Simulation summary

Formula; Symmetry; Case; Functional; Remark; Result; lab value
tetragonal Cl4 F1 Fe1 K2; #123; -; rSCAN; not the ground state; formation energy from the elements -1.9 eV atom⁻¹; -
hexagonal Ge4 Rh6 Y1; #187; -; r²SCAN; -; density of states N(E) averaged over approximately EF ± 0.4 eV 0.406 states/eV per atom; -
monoclinic C6 Cl1 I2 N3 O6; #5; -; LDA; doubtful; hole eff. mass (directional harmonic avg.) 2.433 mₑ; -
inverse Heusler Fe2CoSi; -; -; HSE; doubtful; formation energy from the elements -0.2 eV atom⁻¹; -
trigonal Co3 Mn8 Nb1; #156; -; PBEsol+DMFT; -; "long-time d-shell moment in the paramagnet (maximum over sites) 0.588 μ_B; max. d-shell μ_inst 2.086 μ_B; QP mass enhancement 1.654"; -
La2In2Ge2O; I4/mmm; on the lattice of La2Y2Ge2O; r²SCAN; -; "density of states N(E) averaged over approximately EF ± 0.2 eV 0.466 states/eV per atom; modulus of rigidity (Hill average) 32.22 GPa; Young's modulus (Voigt–Reuss–Hill average) 80.66 GPa; elastic modulus C11 114.2 GPa; elastic modulus C12 44.81 GPa; elastic modulus C13 20.15 GPa"; -
tetragonal Cr1 Ni6 Y1; #123; -; N12; -; calculated band gap 0.0 eV; -
ZrAuF6; Fm-3m; -; r²SCAN; -; "cell length a 8.520 Å; mass density 4.319 g/cc; mean nearest-neighbor separation 2.042 Å"; -
tetragonal Ge7 Si1; #115; -; GFN1-xTB (tight binding); without LO-TO splitting; ω_max(Γ) 311 cm⁻¹; -
CuCr2Se4; Fd-3m; -; GGA-PBEsol; -; atomic volume 19 Å3/atom; volume = 19.72 Å³/atom (293 K, diffraction)
RaMnSeO6; P312; at 6 GPa; HSEsol; -; calculated band gap 3.2 eV; -
orthorhombic Mo1 N2 Ta1; #25; ordered Pmm2 structure with 50% unlike-atom pairs; GGA-PBEsol; -; calculated band gap 0.0 eV; -
tetragonal Pt4 Sc5 Si1; #123; -; r²SCAN; -; atomic volume 18 Å3/atom; -
tetragonal Pt5 W1; #123; constrained to the CrPt5 lattice; TM; -; calculated band gap 0.0 eV; -
C24H20O4; P21/c; -; rVV10; -; atomic volume 9 Å3/atom; volume = 9.59 Å³/atom (270 K, diffraction)
monoclinic In1 Se1 Tl1; #12; -; LDA; -; atomic volume 28 Å3/atom; -
monoclinic Ag2 Mn1 Sb2 Te6; #12; -; r²SCAN; -; net magnetic moment μ 0.4 μ_B/atom; -
tetragonal Mo8 Ta1; #139; -; EAM (force field); -; K0 255 GPa; -
Mg2Zn2S3Te; R3m; on the lattice of Mg2Cd2S3Te; MACE-MPA-0+D3(BJ) (machine-learned potential); -; "modulus of rigidity (Hill average) 18.43 GPa; Young's modulus (Voigt–Reuss–Hill average) 45.27 GPa; elastic modulus C11 50.77 GPa; elastic modulus C12 13.87 GPa; elastic modulus C13 12.28 GPa; elastic modulus C33 74.18 GPa"; -
tetragonal La1 N1 Pb1; #129; -; optB88-vdW; -; atomic volume 26 Å3/atom; -
Mg2VTaN4; P2/m; -; SevenNet-0 (machine-learned potential); -; atomic volume 10 Å3/atom; -
Al3BNAs3; Cm; -; r²SCAN; -; formation energy from the elements -0.4 eV atom⁻¹; -
Sc2MnAg; P4/mmm; -; SevenNet-0 (machine-learned potential); -; K0 54 GPa; -
triclinic C3 S8; #2; under 6 GPa pressure; rVV10; -; calculated smallest direct gap 1.278 eV; -